First-principles data

Q: What does rigid-ion Morse (force field) give for Zr3GeO8 in Pmmm (+2% uniaxial strain along [010])?
A: The volume per atom is 12.2 A^3/atom.
Measurements on unstrained Zr3GeO8 (I-42m) find a volume of 10.91 Å³/atom (diffraction).

Q: What does GGA-PBE give for KW3O9 in P6mm?
A: The volume per atom is 14.3 A^3/atom.

Task: estimate the SevenNet-0 (machine-learned potential) result for Hf2ZrNbN4 in P2/m.
Answer: volume per atom 11.7 A^3/atom

Q: What does GFN1-xTB (tight binding) give for GeSi5N8 in Pm (+0.8% biaxial strain in the (010) plane)?
A: The volume per atom is 11.7 A^3/atom.

Task: estimate the SevenNet-l3i5+D3(BJ) (machine-learned potential) result for WMoS4 in R3m.
Answer: volume per atom 17.3 A^3/atom

Task: estimate the PBE+D3 result for Ga3PAsSb in P3m1.
Answer: volume per atom 24.5 A^3/atom

Task: estimate the PET-OMAD-S (machine-learned potential) result for In4GaAl3N8 in P3m1.
Answer: volume per atom 13.0 A^3/atom

Task: estimate the GGA-PBE result for TaNbN2 in Imm2.
Answer: volume per atom 10.9 A^3/atom

Q: What does PET-OMat-S (machine-learned potential) give for cubic GeS in Fm-3m (at 7.5 GPa)?
A: The volume per atom is 18.2 A^3/atom.
In the lab, GeS (Pnma) at ambient pressure shows a volume of 20.54 Å³/atom (diffraction).

Task: estimate the SevenNet-l3i5 (machine-learned potential) result for SnO2 in P3_221.
Answer: volume per atom 18.0 A^3/atom
When SnO2 (P42/mnm) is measured, the volume is 11.91 Å³/atom (diffraction).

Q: What does GGA-PBEsol give for GaP?
A: The volume per atom is 20.1 A^3/atom.
In experiments on it, the volume is 20.24 Å³/atom (diffraction).

Q: What does SCAN give for SrAl2ZrO6 in I-42m?
A: The volume per atom is 10.1 A^3/atom.

Task: estimate the DFT-LDA result for PbZrO3 in Pm-3m (at 20 GPa).
Answer: volume per atom 12.5 A^3/atom
In the lab, PbZrO3 (Pbam) at ambient pressure shows a volume of 14.27 Å³/atom (100 K, diffraction).

Q: What does r2SCAN meta-GGA give for In3GaTe3Se in Immm (+0.8% uniaxial strain along [100])?
A: The volume per atom is 28.1 A^3/atom.

Q: What does GGA-PBEsol give for InP?
A: The volume per atom is 25.3 A^3/atom.
In the lab, InP (F-43m) shows a volume of 25.27 Å³/atom (diffraction).

Q: What does r2SCAN meta-GGA give for B1 CaS?
A: The volume per atom is 23.1 A^3/atom.
Measurements on it find a volume of 23.03 Å³/atom (diffraction).

Task: estimate the MEAM (force field) result for Co3Cu2 in C2/m (+1.6% biaxial strain in the (100) plane).
Answer: volume per atom 11.8 A^3/atom

Task: estimate the GGA-PBE result for Ta2NbVO10 in Pm.
Answer: volume per atom 13.8 A^3/atom

Task: estimate the r2SCAN meta-GGA result for Co2P in Fm-3m (+2.25% biaxial strain in the (001) plane).
Answer: volume per atom 11.5 A^3/atom
Experiment gives unstrained Co2P (Pnma) a volume of 10.92 Å³/atom (diffraction).

Task: estimate the MACE-MPA-0 (machine-learned potential) result for Ti2Nb3N5 in P-6m2 (+0.8% biaxial strain in the (0001) plane).
Answer: volume per atom 10.6 A^3/atom

Task: estimate the DFT-LDA result for InAlGa2O6 in R3.
Answer: volume per atom 10.0 A^3/atom

Task: estimate the PET-OMAD-S (machine-learned potential) result for rocksalt TaC (-1.5% uniaxial strain along [111]).
Answer: volume per atom 10.9 A^3/atom
As measured, unstrained TaC (Fm-3m) has a volume of 11.04 Å³/atom (diffraction).

Q: What does MACE-MPA-0 (machine-learned potential) give for Zn2As2O7 in C2/m?
A: The volume per atom is 12.5 A^3/atom.
In experiments on Zn2As2O7 (C2/c), the volume is 12.13 Å³/atom (240 K, diffraction).

Task: estimate the DFT-LDA result for RhCoAl2 in P4/mmm.
Answer: volume per atom 12.0 A^3/atom